compound & space group & case & theory & remark & result & lab value \\
\hline
Ga$_{5}$PAs$_{3}$Sb & Imm2, no. 44 & on the lattice of Al5PAs3Sb & HSE & - & computed band gap 1.10 eV & - \\
In2Al3N5 & R3m & +2% biaxial strain in the (0001) plane & r²SCAN+D3(BJ) & - & lowest optical phonon at the zone centre (negative if imaginary) 64.74 cm⁻¹; mean electronic relative permittivity 5.431; long-wavelength refractive index (mean over directions) 2.331 & - \\
Hf$_{3}$ZrV$_{2}$N$_{6}$ & P$\bar{6}$m2, no. 187 & - & rVV10 & - & formation energy -1.40 eV/atom & - \\
AuSn2 & C2/m & - & GGA-PBEsol & - & volume 23.2 Å³/atom & AuSn2 (Pbca): volume 23.88 Å³/atom (diffraction) \\
CaPd2PSb & I4mm & - & HSE & - & density of states within about 0.2 eV of the Fermi level 0.299 states/eV per atom & - \\
K5AuBr4 & C2/m & - & DD-RSH-CAM & - & computed band gap 5.03 eV & - \\
CsRbO2 & C2221 & - & MACE-MPA-0 (machine-learned potential) & - & formation energy -1.11 eV/atom & - \\
Li$_{2}$TeIBr$_{5}$ & Cm, no. 8 & +2% uniaxial strain along [100] & r²SCAN+D3(BJ) & - & lowest optical phonon at the zone centre (negative if imaginary) 57.86 cm⁻¹ & - \\
D022 TaAl$_{3}$ & - & +0.75% shear strain between [100] and [001] & PET-OMAD-S (machine-learned potential) & - & energy relative to the unstrained cell 0.231 meV/atom; shear stress 0.641 GPa & - \\
BaAcGaO$_{4}$ & I4mm, no. 107 & - & AM05 & - & mean electronic relative permittivity 4.668; long-wavelength refractive index (mean over directions) 2.160 & - \\
SnC & P4$_{2}$/mnm, no. 136 & - & r²SCAN & - & density 6.442 g/cm³; mean distance to the nearest neighbour 2.158 Å; lattice constant a 6.148 Å; lattice constant c 3.566 Å; mean distance from Sn to its 4 nearest neighbours 2.186 Å & - \\
HgTl$_{2}$PbBr$_{4}$ & C2/m, no. 12 & -2.25% biaxial strain in the (010) plane & PET-OMat-S (machine-learned potential) & - & energy relative to the unstrained cell 2.398 meV/atom; mean in-plane stress, positive in tension -0.471 GPa & - \\
NiCuZnAl & F$\bar{4}$3m, no. 216 & on the lattice of PdCuZnAl & r²SCAN & - & density of states within about 0.2 eV of the Fermi level 0.348 states/eV per atom; mean Fermi velocity 9.112 10⁵ m/s; largest spin moment on one atom 0.000 μB & - \\
orthorhombic NiGe & - & +3% uniaxial strain along [010], other dimensions held & r²SCAN & - & computed band gap 0.00 eV & - \\
LaPtSb & P3m1, no. 156 & - & GGA-PBEsol & - & phonon-limited resistivity at 300 K 45.5 μΩ cm & - \\
Sc$_{2}$CH$_{2}$ & P$\bar{3}$m1, no. 164 & +0.5% biaxial strain in the (0001) plane & WC & - & density of states within about 0.2 eV of the Fermi level 0.145 states/eV per atom; energy relative to the unstrained cell 0.295 meV/atom; mean in-plane stress, positive in tension 1.445 GPa & - \\
MgHg$_{2}$Zn$_{5}$Te$_{8}$ & P3m1, no. 156 & - & PET-OMAD-S+D3(BJ) (machine-learned potential) & - & lowest optical phonon at the zone centre (negative if imaginary) 14.33 cm⁻¹ & - \\
Ti$_{2}$Pt$_{2}$NiCuAl$_{2}$ & P$\bar{4}$m2, no. 115 & - & r²SCAN & - & lowest optical phonon at the zone centre (negative if imaginary) 22.07 cm⁻¹ & - \\
ScMo$_{5}$ & C2/m, no. 12 & +1.5% biaxial strain in the (001) plane & HSEsol & - & density of states within about 0.2 eV of the Fermi level 0.547 states/eV per atom; energy relative to the unstrained cell 9.486 meV/atom; mean in-plane stress, positive in tension 6.134 GPa & - \\
K$_{4}$GaI$_{5}$ & I4, no. 79 & - & GGA-PBEsol & - & hole mass (harmonic mean over directions) 1.061 m_e; shear modulus (Hill average) 6.19 GPa; Young's modulus (Hill average) 15.96 GPa; elastic constant C11 28.84 GPa; elastic constant C12 7.61 GPa & - \\
K$_{6}$OTe$_{2}$ & P$\bar{3}$m1, no. 164 & - & SOGGA11-X & - & computed smallest direct gap 4.110 eV & - \\
BaSrCuAs$_{2}$ & Cmc2$_{1}$, no. 36 & - & r²SCAN & doubtful: it relaxed to a cell whose proportions differ from the given one's by over 8% & lowest optical phonon at the zone centre (negative if imaginary) 43.11 cm⁻¹ & - \\
MgCaAuAg & F$\bar{4}$3m, no. 216 & - & MS0 & - & volume 21.0 Å³/atom & - \\
baddeleyite-type TaNO & - & -0.8% biaxial strain in the (010) plane & HSE & - & computed band gap 3.06 eV & unstrained TaNO (P21/c): band gap 2.5 eV \\
Sr2BiCl & R-3m & - & BEEF-vdW & - & computed band gap 0.61 eV & - \\
Sr$_{2}$N$_{2}$Cl & C2/c, no. 15 & - & GGA-PBEsol & - & formation energy -1.29 eV/atom & - \\
ZrTiSnSe$_{6}$ & P3m1, no. 156 & - & DFT-LDA & - & formation energy -0.93 eV/atom & - \\
Ge$_{3}$Si$_{5}$ & R3m, no. 160 & -0.8% uniaxial strain along [0001] & HSE & - & lowest optical phonon at the zone centre (negative if imaginary) 64.44 cm⁻¹ & - \\
Ba$_{2}$Hg & I4/mmm, no. 139 & - & MACE-MPA-0 (machine-learned potential) & - & formation energy -0.38 eV/atom & - \\
Au$_{2}$SnSb & R$\bar{3}$m, no. 166 & - & HSE & - & density of states within about 0.2 eV of the Fermi level 0.428 states/eV per atom; mean Fermi velocity 10.93 10⁵ m/s & - \\
PtIr$_{2}$ & P$\bar{3}$m1, no. 164 & - & HISS+SOC & - & volume 14.2 Å³/atom & - \\
Fr4AgBr3 & Cmmm & - & r²SCAN+SOC & - & mean electron effective mass 0.52 m_e & - \\